Simulation summary

## CsCr2NS2 [P4/mmm, tetragonal]
GGA-PBE results
formation energy: -0.72 eV per atom

## BaHfCl6 [Fddd, orthorhombic]
GGA-PBE results
formation energy: -2.14 eV per atom

## Ba2YInSe5 [Cmc2_1, orthorhombic]
r²SCAN+rVV10 results
formation energy: -1.94 eV per atom

## Lu2Y2AgAu3 [P-4m2, tetragonal]
r²SCAN results
formation energy: -0.77 eV per atom

## Tm3NiGe4 [R3, rhombohedral]
GGA-PBE results
formation energy: -0.68 eV per atom

## K3O(OH) [R3c, rhombohedral]
r²SCAN results
formation energy: -1.27 eV per atom

## K3Ca2Y3Se8 [Pm, monoclinic]
r²SCAN+rVV10 results
formation energy: -2.09 eV per atom

## KTe3 [Cmcm]
optB86b-vdW results
formation energy: -0.40 eV per atom

## RhSnS [P2_1/c, monoclinic]
r²SCAN results
formation energy: -0.56 eV per atom

## LiYZr2O6 [Pca2_1, orthorhombic]
r²SCAN results
formation energy: -3.54 eV per atom

## CrMoO3F3 [R3, rhombohedral]
r²SCAN+U results
formation energy: -2.48 eV per atom

## NaAlH4 [P2_1/c, monoclinic]
HSE06 results
formation energy: -0.15 eV per atom
lab value: NaAlH4 (I41/a): formation enthalpy = -113 kJ/mol